{"compound": "HfSiO4", "space_group": "Cmmm", "system": "substitutional Ga impurity at the Si site, 1 in 4", "method": "MACE-MPA-0 (machine-learned potential)", "substitutional energy [eV]": 2.79}
{"compound": "bismuth bromide BiBr3", "space_group": "C2/m", "method": "SevenNet-0+D3(BJ) (machine-learned potential)", "average volume per atom [Å^3/atom]": 34.7, "expt.": "volume 36.37 Å³/atom (diffraction)"}
{"compound": "YPtGa3", "space_group": "I-4m2", "system": "neutral Ga vacancy (4-fold site), 25-atom cell, from the pure elements", "method": "PET-MAD-S 1.6 (machine-learned potential)", "formation enthalpy [eV]": 0.16}
{"compound": "MgSiO3(100) slab", "space_group": "C2/m", "system": "6.2 Å film", "method": "GGA-PBEsol", "mean nearest-neighbour (NN) spacing [Å]": 1.717, "height difference between the highest and lowest nuclei in the film [Å]": 5.801, "closest atom–atom distance [Å]": 1.630}
{"compound": "YAl3O6", "space_group": "Cm", "method": "r²SCAN", "average volume per atom [Å^3/atom]": 11.0}
{"compound": "4H-Ag(0001) slab", "system": "12.1 Å film", "method": "GGA-PBE", "E_surf [J/m2]": 0.72, "expt.": "Ag (Fm-3m): mean surface energy 1.1 J/m² (at the melting point)"}
{"compound": "orthorhombic tridymite (SiO2)", "space_group": "C2221", "system": "(110) face, 13.1 Å film", "method": "PBEsol+D3(BJ)", "electron affinity [eV]": 4.91, "expt.": "SiO2 (amorphous): electron affinity 0.9 eV (300 K, approximate)"}
{"compound": "gallium fluoride GaF3", "space_group": "Pm-3m", "method": "GGA-PBEsol", "εs": 6.6}
{"compound": "Mo3SSe4Te", "space_group": "Cm", "system": "2D sheet, 2 layers", "method": "PET-OMat-S+D3(BJ) (machine-learned potential)", "cleavage energy [J/m2]": 0.57}
{"compound": "VMoNi4 intermetallic", "space_group": "C2/m", "method": "revPBE", "DOS near EF (about ±0.4 eV) [states/eV per atom]": 0.828}
{"compound": "strontium zirconium nitride SrZrN2", "space_group": "R-3m", "system": "neutral Sr-site vacancy, 28-atom cell, from the pure elements", "method": "revPBE", "remark": "doubtful: it includes the strain energy of another functional's geometry", "formation enthalpy [eV]": 3.66}
{"compound": "InGaZnO4", "space_group": "R3m", "system": "Cd substituting for Ga, 1 in 4", "method": "r²SCAN", "cell spin magnetic moment [Bohr magnetons]": 1, "maximum atom-resolved spin moment [Bohr magnetons]": 0.261}